GGA-PBEsol gives O2Pu2Te (space group P-3m1) a theoretical density of 11.31 g/cm³, a mean nearest-neighbor separation of 2.454 Å, a length of lattice vector a of 3.899 Å, a cell length c of 7.223 Å and an average nearest-neighbor distance at the 6-coordinate Te site of 3.140 Å.

DFT-LDA gives perfluoromethane phase II (at p = 8 GPa) a volume per atom of 9 Å^3/atom. As measured, CF4 (C2/c) at ambient pressure has a volume of 13.28 Å³/atom (diffraction).

MGGAC predicts that BaO3Pd (space group P63mc) has an electron effective mass of 1.80 m₀.

PBEsol+SOC gives Ag6Au2Mn (space group P-1) (uniaxially strained by -2% along [100]) a N(E) within ~0.2 eV of EF of 0.350 states/eV per atom, a maximum local spin moment of 3.939 μ_B and a maximum absolute m_orb over all atomic sites of 0.015 μ_B.

vdW-DF-C09 gives CsGeBiI6 (space group P312) (remark: doubtful: it relaxed to a cell whose proportions differ from the given one's by over 8%) a calculated band gap of 2.3 eV.

DFT-LDA gives LaRbSe2 (space group R-3m) a calculated band gap of 2.0 eV.

MS2 gives AuAgPd6In4 (space group P3m1) a ΔEf of -0.4 eV atom⁻¹.

MACE-MPA-0 (machine-learned potential) gives BCu2Pd6 (space group Fm-3m) (lattice fixed to that of Pd6Ag2B) a polycrystalline shear modulus in the Voigt-Reuss-Hill approximation of 36.46 GPa, a polycrystalline Young's modulus (Hill) of 97.11 GPa, an elastic modulus C11 of 135.3 GPa, an elastic modulus C12 of 76.65 GPa, an elastic modulus C44 of 42.17 GPa and a Poisson's ratio (Voigt–Reuss–Hill average) of 0.332.